{"formula": "Ac2O3", "sg": "P-3m1, #164", "case": "at 4 GPa", "xc": "r²SCAN", "average volume per atom [A^3/atom]": 17.7, "measured": "Ac2O3 (P-3m1) at ambient pressure: volume = 18.16 Å³/atom (diffraction)"}
{"formula": "CoFBr", "sg": "P21/m, #11", "xc": "BEEF-vdW", "net spin moment [Bohr magnetons per atom]": 1.00}
{"formula": "La2AlGa", "sg": "Amm2, #38", "xc": "HSE", "computed VBM–CBM gap [eV]": 0.00}
{"formula": "In4AlBi3Sb2", "sg": "C2, #5", "xc": "r²SCAN", "average distance from Sb to its 4 nearest neighbors [Å]": 2.811, "average distance from Bi to its 4 nearest neighbors [Å]": 2.888}
{"formula": "MgZnSi2P4", "sg": "I-4, #82", "xc": "HLE16", "remark": "doubtful", "effective mass of electrons [m0]": 0.33}
{"formula": "B2 PdAl", "sg": "Pm-3m", "case": "-1.2% biaxial strain in the (001) plane", "xc": "GGA-PBEsol", "density of states within about 0.2 eV of the Fermi energy [states/eV per atom]": 0.316, "Fermi-surface average of vF [10⁵ m/s]": 10.41}
{"formula": "ScTe", "sg": "P63/mmc, #194", "xc": "GGA-PBEsol", "density of states within about 0.2 eV of the Fermi energy [states/eV per atom]": 0.549}
{"formula": "ZrTaPt", "sg": "P4/nmm, #129", "xc": "MS2", "density of states within about 0.2 eV of the Fermi energy [states/eV per atom]": 0.690}
{"formula": "W2TaAl3", "sg": "Cmmm, #65", "xc": "PET-OMat-S (machine-learned potential)", "heat of formation [eV per atom]": -0.07}
{"formula": "B2NP", "sg": "Pmc21, #26", "xc": "GFN1-xTB (tight binding)", "softest optical mode frequency at q = 0 (negative if unstable) [cm⁻¹]": 241.9}
{"formula": "MgZn2Se2Te", "sg": "P3m1, #156", "xc": "GGA-PBEsol", "softest optical mode frequency at q = 0 (negative if unstable) [cm⁻¹]": 33.38, "mean κ_lat (T = 300 K) [W/m·K]": 6.451, "300 K lattice thermal conductivity (LTC) transverse to the c axis [W/m·K]": 6.908, "c-axis phonon thermal conductivity κph at T = 300 K [W/m·K]": 5.537, "directionally averaged lattice thermal conductivity at 300 K without isotope scattering [W/m·K]": 6.689}
{"formula": "LiIn2AsTe2", "sg": "I-4m2, #119", "xc": "r²SCAN", "softest optical mode frequency at q = 0 (negative if unstable) [cm⁻¹]": 42.85}